{"formula": "Cr4O(PO4)2", "sg": "P21/c", "xc": "r2SCAN+U", "cell volume per atom [Å³ per atom]": 11.6}
{"formula": "MgPt₇Ge₂Bi₂", "sg": "I4/mmm", "xc": "DFT-r2SCAN", "cell volume per atom [Å³ per atom]": 19.7}
{"formula": "β-Al₂Te₃", "xc": "r2SCAN+rVV10", "cell volume per atom [Å³ per atom]": 33.2}
{"formula": "Sc₂MgNb", "sg": "P4/mmm", "xc": "DFT-r2SCAN", "cell volume per atom [Å³ per atom]": 22.0}
{"formula": "beta-NbPt₃", "xc": "DFT-r2SCAN", "cell volume per atom [Å³ per atom]": 15.7, "experiment": "volume = 15.35 Å³/atom (diffraction)"}
{"formula": "CaMg₁₁Zn", "sg": "C2/m", "xc": "DFT-r2SCAN", "cell volume per atom [Å³ per atom]": 23.2}
{"formula": "RbTlS4", "sg": "P1", "xc": "r2SCAN+rVV10", "cell volume per atom [Å³ per atom]": 28.4}
{"formula": "Sc₅Sb₃", "sg": "Pnma", "xc": "DFT-r2SCAN", "cell volume per atom [Å³ per atom]": 23.3}
{"formula": "SrAg₂GeSe₂S₂", "sg": "C2", "xc": "DFT-r2SCAN", "cell volume per atom [Å³ per atom]": 24.2}
{"formula": "lammerite (Cu₃(AsO₄)₂)", "xc": "DFT-r2SCAN", "cell volume per atom [Å³ per atom]": 11.3, "experiment": "volume = 11.85 Å³/atom (diffraction)"}
{"formula": "columbite-type CdV₂O₆", "xc": "DFT-r2SCAN", "cell volume per atom [Å³ per atom]": 11.1, "experiment": "CdV2O6 (C2/m): volume = 12.01 Å³/atom (diffraction)"}
{"formula": "Sc₄NiIr₃", "sg": "I4/mmm", "xc": "DFT-r2SCAN", "cell volume per atom [Å³ per atom]": 16.4}